* Ti3Ni5 intermetallic (space group P4/mmm, No. 123), (1 1 0) facet, film thickness 8.7 Å: DFT-PBEsol average DOS within approximately ±0.2 eV of the Fermi level 0.818 states/eV per atom
* TaCo4Al3 intermetallic (space group I4/mmm, No. 139), (1 0 0) facet, film thickness 10.2 Å: EAM (force field) surface energy per unit area 1.5 J/m2
* AuAgSn2 intermetallic (space group P2_1/m, No. 11), (0 0 1) facet, film thickness 7.0 Å: DFT-r2SCAN work function φ 4.0 eV
* Pd8As2P (space group P-1, No. 2), neutral vacant As site, 33-atom supercell, referenced to the pure elements: DFT-r2SCAN defect formation enthalpy ΔH_f 1.8 eV
* TiNbAlN (titanium niobium aluminum nitride) (space group P-6m2, No. 187): DFT-PBEsol average DOS within approximately ±0.4 eV of the Fermi level 0.445 states/eV per atom
* FeRh2In intermetallic (space group Fm-3m, No. 225), (1 1 0) facet, film thickness 8.7 Å: DFT-HSE06 (remark: doubtful: it includes the strain energy of another functional's geometry) surface energy per unit area 1.7 J/m2
* VRu3 intermetallic (space group Cmcm, No. 63): vdW-DF3-opt2 average DOS within approximately ±0.4 eV of the Fermi level 1.166 states/eV per atom
* In2Al3Sb5 (indium aluminum antimonide) (space group Imm2, No. 44), (0 1 0) facet, film thickness 11.1 Å: DFT-PBEsol E_vac − E_VBM 4.7 eV
* B2 WMo (space group Pm-3m, No. 221), neutral Mo-on-W antisite, 32-atom supercell: r2SCAN+SOC average DOS within approximately ±0.4 eV of the Fermi level 0.483 states/eV per atom
* Re3Ru intermetallic (space group Imm2, No. 44), (1 0 0) facet, film thickness 5.5 Å: DFT-PBEsol average DOS within approximately ±0.2 eV of the Fermi level 0.963 states/eV per atom
* In3AlN3As (space group P3m1, No. 156), neutral As-on-In antisite (site 2 of 3), 32-atom supercell: r2SCAN-L average DOS within approximately ±0.4 eV of the Fermi level 0.086 states/eV per atom
* Al4Se3STe2 (space group Cm): DFT-HSE06 average volume per atom 28 Å3/atom
* NaIO3 (1 0 0) (space group Pnma, No. 62), film thickness 12.8 Å: SCAN+rVV10 EA 3.3 eV
* Ga5P3As2 (space group Cm, No. 8): DFT-PBEsol formation energy per atom -0.4 eV atom⁻¹
* Pt2NiCu4 intermetallic (space group C2/m, No. 12): DFT-r2SCAN average volume per atom 13 Å3/atom
* Ag2CdSiS2Se2 (space group C2), Ca substituting for Ag, 1 in 8: optB88-vdW (remark: doubtful: it includes the strain energy of another functional's geometry) substitutional energy -2.4 eV
* Sc3BC3 (1 1 0) (space group P4/mmm, No. 123), film thickness 11.7 Å: DFT (LDA) work function φ 4.1 eV
* Ba3Pt4Zn7 intermetallic (space group P-1, No. 2), neutral Zn-on-Pt antisite (7-fold site), 28-atom supercell: DFT-r2SCAN average DOS within approximately ±0.4 eV of the Fermi level 0.418 states/eV per atom
* MgCd4S2Te3 (space group R3m), (11-20) surface, 4.4 Å film: BEEF-vdW (remark: doubtful: it includes the strain energy of another functional's geometry) surface energy per unit area 0.2 J/m2
* NbMo5 intermetallic (space group C2/m, No. 12), Hf dopant on a Nb site, 1 out of 6: DFT-HSE06 average DOS within approximately ±0.4 eV of the Fermi level 0.450 states/eV per atom
* ZnAl2Se4 (zinc aluminum selenide) (space group P-42m, No. 111): GW (G₀W₀@r2SCAN) calculated max. energy gap near E_F 3.503 eV, calculated HOMO-LUMO gap 3.503 eV; vs observed: ZnAl2Se4 (I-4): band gap 3.52 eV (13 K, optical energy gap)
* InAlBP3 (space group Pmn21): DFT-r2SCAN calculated max. energy gap near E_F 0.788 eV, calculated HOMO-LUMO gap 0.788 eV
* K2NaYI6 (space group R3): ωB97X calculated max. energy gap near E_F 9.064 eV, calculated HOMO-LUMO gap 9.064 eV
* HfTiSe4 (hafnium titanium selenide) (space group P2/m, No. 10): r2SCAN+D3(BJ) average volume per atom 23 Å3/atom